| Compound | Space group | System | Theory | Remark | Result | experiment |
|---|---|---|---|---|---|---|
| Mo6SnGe | P4/mmm | - | DFT-r2SCAN | - | ρ_calc 9.989 g/cm³; average nearest-neighbor distance ⟨dNN⟩ 2.723 Å; cell length a 4.367 Å; cell length c 6.687 Å; avg. NN distance at the Ge site (8 neighbors) 2.695 Å | - |
| L12 titanium trialuminide | - | -1% uniaxial strain along [110] | EAM (force field) | - | E(ε) − E(0) 0.864 meV/atom; uniaxial tensile stress (negative in compression) -1.701 GPa | - |
| trigonal Hf6C | P-31m | - | DFT-HSE06 | - | computed E_gap 0.0 eV | - |
| C10H16N2O3S4 | C2/c | - | r²SCAN+D3(BJ) | - | volume per atom 10 Å³ per atom | volume 11.05 Å³/atom (300 K, diffraction) |
| Li2InGaSSe3 | P1 | - | PET-OMat-S (machine-learned potential) | without LO-TO splitting | highest optical phonon frequency at Γ 353 cm-1 | - |
| rhombohedral HfV3O6 | R-3 | on the lattice of HfNb3O6 | DFT-r2SCAN | - | net spin moment 0.6 Bohr magnetons per atom | - |
| orthorhombic In2CuVS4 | Amm2 | - | MACE-MPA-0 (machine-learned potential) | doubtful: it relaxed to a cell whose proportions differ from the given one's by over 8% | formation energy from the elements -0.4 eV atom⁻¹ | - |
| monoclinic CsLiTeBr4Cl2 | C2 | - | DFT (LDA) | doubtful | harmonic mean of the directional hole effective masses 8.491 m₀ | - |